How well do first-principles methods describe Sm2SCl4 (C2/c)?

Volume. Calculations give 24.4 Å³/atom with r²SCAN and 24.87 Å³/atom with GGA-PBE. In the lab it is 24.13 Å³/atom (diffraction).